Al3As2GaSb2 in No. 156 | PBEsol | average volume per atom: 26 Å³/atom
BaAg2SnS3Se in P1 | r²SCAN | average volume per atom: 26 Å³/atom
Cd4SSe2Te in No. 115, under an applied pressure of 6 GPa | PET-OMAD-S (machine-learned potential) | average volume per atom: 26 Å³/atom
AgCo2Ni3 in No. 123, (001) plane strained biaxially by +1.5% | PBEsol | average volume per atom: 12 Å³/atom
Mg3ZnO4 in P-6m2, at 6 GPa | rigid-ion Morse (force field) | average volume per atom: 11 Å³/atom
CaGa3LiRu in No. 160, (0001) plane strained biaxially by +0.75% | r²SCAN+SOC | average volume per atom: 18 Å³/atom
BaCd4La in No. 216 | PBEsol | average volume per atom: 27 Å³/atom
Bi2Ni in No. 12 | HSEsol | average volume per atom: 23 Å³/atom
Ge3MoSiW in No. 38 | SCAN | average volume per atom: 14 Å³/atom
Lu3Pd6AgAu2 in C2/m | PET-OMat-S (machine-learned potential) | average volume per atom: 17 Å³/atom
omega-phase niobium metal, uniaxial strain ∥ [1-100]: +1.5% | EAM (force field) | average volume per atom: 19 Å³/atom [experiment: unstrained Nb (Im-3m): volume = 17.98 Å³/atom (diffraction)]
Sr2Ag8ZnHg in P-6m2 | rMS-RPBEl | average volume per atom: 22 Å³/atom
Ge5S4Te in R-3m | r²SCAN+rVV10 | average volume per atom: 21 Å³/atom
epsilon-indium monoselenide | rVV10 | average volume per atom: 31 Å³/atom
Bi2Rh2SSe in No. 4 | PET-OMat-S+D3(BJ) (machine-learned potential) | average volume per atom: 20 Å³/atom
Sn2TeSe2S4 in C2 | rVV10 | average volume per atom: 26 Å³/atom